When Ge2SSe (Pmc21) (+3% biaxial strain in the (001) plane) is calculated with GW (G0W0@PBE), the calculated E<sub>g</sub> is 1.47 eV. In experiments on unstrained Ge2SSe (alloy, Pnma), the band gap is 1.38 eV (polarised absorption and photoreflectance).